Computed values

Formula	Space group	Case	lab value	Functional	Volume per atom [Å^3/atom]
HfTiO4	C2/m	+1.5% biaxial strain in the (001) plane	-	PBEsol	13
orthorhombic GeIrNiSi	Pmc2₁, #26	-1% [010] uniaxial strain	-	PBEsol	14
tetragonal Ba₃Sn₂Te₇	I4/mmm, #139	2 GPa	-	PBEsol	34
cubic Bi₂Zn₃	Pn-3m, #224	-	-	SevenNet-0 (machine-learned potential)	29
monoclinic Cr₄F₁₁O	C2, #5	-	-	PBE+U	13
lanarkite (O₅Pb₂S)	-	-2% [010] uniaxial strain	unstrained O5Pb2S (C2/m): volume = 15.39 Å³/atom (diffraction)	PBE	16
cubic Mg₃Sc	Pm-3m, #221	-	-	PET-OMat-S (machine-learned potential)	23
monoclinic ordered CdMnSe₀.₅Te₁.₅	Cm, #8	(001) biaxial strain, ε = +3%	-	SevenNet-0+D3(BJ) (machine-learned potential)	31
trigonal tellurium	P3₁21, #152	+1.2% [1-100] uniaxial strain	unstrained Te (P3121): volume = 33.99 Å³/atom (diffraction)	PBE	35
orthorhombic ordered Ge₀.₅Sn₀.₅O₂	Cmmm, #65	+1.5% [010] uniaxial strain	-	PBEsol	11
WC	R3m	-	WC (P-6m2): volume = 10.38 Å³/atom (300 K, diffraction)	rev-vdW-DF2	10
tetragonal CeGeNi₂Si	I4mm, #107	-	-	SevenNet-l3i5 (machine-learned potential)	16
ScPb2SbO6	P4/mmm	+2.4% biaxial strain in the (100) plane	-	r²SCAN	14
tetragonal ordered In₀.₅Ga₀.₅N	P-4m2, #115	-	-	LAK	14
Ta3Nb4VN8	Cm	-2.4% biaxial strain in the (001) plane	-	r²SCAN	10
rhombohedral Co₃Pd₂	R-3m, #166	(001) biaxial strain, ε = +0.8%	-	PBEsol	12
rock-salt VN	Fm-3m	-	volume = 8.79 Å³/atom (diffraction)	PET-OMat-S (machine-learned potential)	9
hexagonal AlBaPb	P-6m2, #187	-	-	vdW-DF2	38
orthorhombic ordered GaTe₀.₅S₀.₅	Fmmm, #69	-	-	PBEsol	24
AlBNP	P-6m2	-1.5% uniaxial strain along [11-20]	-	LDA	14
CuAu-ordered GaSb₀.₅As₀.₅	P-4m2, #115	(100) biaxial strain, ε = +0.75%	-	r²SCAN	26
rhombohedral Hf₄N₇Ti₃	R-3m, #166	-	-	r²SCAN	11
tetragonal perovskite lead titanium oxide	-	-	volume = 12.62 Å³/atom (298 K, diffraction)	PBEsol	13
spinel cadmium indium oxide	Fd-3m, #227	-	volume = 13.75 Å³/atom (diffraction)	PBE	14